First-principles data

With GGA-PBE, we obtain for La2RuAlO6 (P4/mmm) (remark: doubtful: it includes the strain energy of another functional's geometry) a formation energy from the elements of -2.55 eV atom⁻¹. Calculations on lanthanum aluminum gallium oxide (La$_{2}$AlGaO$_{6}$) (R$\bar{3}$) (P = 5 GPa) with GGA-PBE yield a theoretical min. direct gap of 4.419 eV. With GGA-PBE, we obtain for titanium niobium tantalum carbide (TiNb$_{2}$TaC$_{4}$) (P2/m) a density of states N(E) averaged over approximately E$_{F}$ ± 0.2 eV of 0.350 states/eV per atom. Calculations on Zn$_{7}$SSe$_{6}$ (Imm2) (-1.2% [100] uniaxial strain) with Stillinger-Weber (force field) yield an E$_{strained}$ − E$_{unstrained}$ of 0.755 meV per atom and a uniaxial normal stress (compression negative) of -0.904 GPa. Calculations on β-FeB (under biaxial strain of -2.25% in the (001) plane) with PET-OMat-S (machine-learned potential) yield a V/N of 7.8 Å3/atom. As measured, unstrained FeB (Pnma) has a volume of 8.23 Å³/atom (300 K, diffraction). Calculations on SnSi3C2Ge2 (Cmm2) (at 5 GPa) with r²SCAN yield a V/N of 15.6 Å3/atom. Calculations on yttrium chromium oxide (YCrO$_{3}$) (R3c) with SevenNet-0 (machine-learned potential) yield an incompressibility of 136 GPa. Experiment gives YCrO3 (GdFeO3-type perovskite, Pnma) a bulk modulus of 208 GPa (isothermal, from high-pressure compression). With rSCAN, we obtain for alpha-Fe$_{2}$O$_{3}$ (remark: doubtful: the run may have ended in a false, metastable or unconverged electronic or spin state) a theoretical band gap E$_{g}$ of 1.13 eV. Measurements on it find a band gap of 2.2 eV (hematite). With LDA, we obtain for Ni (Fm$\bar{3}$m) an elastic constant C$_{12}$ of 207.0 GPa, an elastic constant C$_{44}$ of 154.4 GPa, a largest local spin magnetic moment μ$_{spin}$ of 0.559 μB, a Voigt-Reuss-Hill Poisson ratio ν$_{VRH}$ of 0.308, a speed of sound (longitudinal, polycrystalline) of 6.422 km s⁻¹ and a polycrystalline shear wave velocity of 3.381 km s⁻¹. As measured, it has a C12 of 152 GPa (single crystal, 293 K, adiabatic), a C44 of 125 GPa (fcc), an ordered moment of 0.6 μB (fcc, for Ni, 0 K, neutron diffraction), a Poisson's ratio of 0.306 (hard temper), a longitudinal speed of sound of 5850 m/s and a transverse speed of sound of 2.96 km/s (293 K, isotropic solid). Calculations on aluminum tantalum oxide (AlTaO$_{4}$) (Cmc2$_{1}$) (+2.25% [001]/[010] shear strain) with r²SCAN yield a nearest-neighbor distance averaged over all atoms of 1.834 angstrom, a distance from aluminum to the closest atom in its first coordination shell of 1.785 angstrom and a distance from Al to its farthest first-shell neighbor of 1.943 angstrom. With r²SCAN, we obtain for SnGeSiTe$_{6}$ (Cc) a formation energy from the elements of -0.03 eV atom⁻¹. With WC, we obtain for TiZrS4 (P3m1) (remark: doubtful: the gap is so narrow that the bands may be inverted) an electron effective mass m* of 0.97 m₀. With PBE0@PBE, we obtain for AlGaPAs (Pmm2) a theoretical band gap E$_{g}$ of 2.49 eV. With GGA-PBE, we obtain for lithium cobalt carbide (LiCo$_{3}$C) (Pm$\bar{3}$m) an incompressibility of 183 GPa. With MACE-MPA-0 (machine-learned potential), we obtain for magnesium cadmium zinc oxide (MgCd$_{2}$ZnO$_{4}$) (Pm) (+2% [001] uniaxial strain) an E$_{strained}$ − E$_{unstrained}$ of 1.569 meV per atom and a uniaxial normal stress (compression negative) of 1.766 GPa. Calculations on intermetallic Au$_{2}$In$_{3}$Bi (R3m) with PET-OMAD-S (machine-learned potential) yield a V/N of 24.7 Å3/atom. Calculations on lutetium cobalt boride (LuCo$_{3}$B$_{2}$) (P6/mmm) (fixed ScCo$_{3}$B$_{2}$ cell) with WC yield a density of states N(E) averaged over approximately E$_{F}$ ± 0.2 eV of 0.538 states/eV per atom and a largest local spin magnetic moment μ$_{spin}$ of 0.000 μB. Calculations on yttrium scandium indium nitride (Y$_{2}$Sc$_{4}$InN$_{7}$) (R3m) with GGA-PBE yield a hole effective mass (harmonic mean over directions) of 0.649 m₀. With GGA-PBEsol, we obtain for CuPt-ordered Ga$_{2}$AsSb (R3m) a unit-cell edge length a of 4.169 angstrom, a c of 20.45 angstrom, a density of 5.440 g/cm^3 and a nearest-neighbor distance averaged over all atoms of 2.504 angstrom. With r²SCAN+D3(BJ), we obtain for La3Ta2N3O4 (I-4m2) a density of states N(E) averaged over approximately E$_{F}$ ± 0.4 eV of 0.256 states/eV per atom. With MACE-MPA-0 (machine-learned potential), we obtain for GeSi$_{3}$ (P3m1) a V/N of 21.2 Å3/atom. Calculations on gadolinium scandium telluride (GdScTe$_{2}$) (R$\bar{3}$m) with GGA-PBE yield a mean Fermi velocity ⟨v$_{F}$⟩ of 3.041 10⁵ m/s and a largest local spin magnetic moment μ$_{spin}$ of 6.841 μB. With PET-OMat-S (machine-learned potential), we obtain for K$_{2}$SeBr$_{6}$ (Fm$\bar{3}$m) a V/N of 34.1 Å3/atom. In the lab, K2SeBr6 (Fm-3m) shows a volume of 30.91 Å³/atom (diffraction). Calculations on intermetallic Fe$_{2}$Pt$_{3}$Ni$_{3}$ (Cmmm) (-3% [010] uniaxial strain) with GGA-PBE yield a density of states N(E) averaged over approximately E$_{F}$ ± 0.2 eV of 0.842 states/eV per atom, a spin polarisation of the electronic states near the Fermi level of -55.26 %, a largest local spin magnetic moment μ$_{spin}$ of 3.099 μB, an E$_{strained}$ − E$_{unstrained}$ of 6.919 meV per atom and a uniaxial normal stress (compression negative) of -5.370 GPa.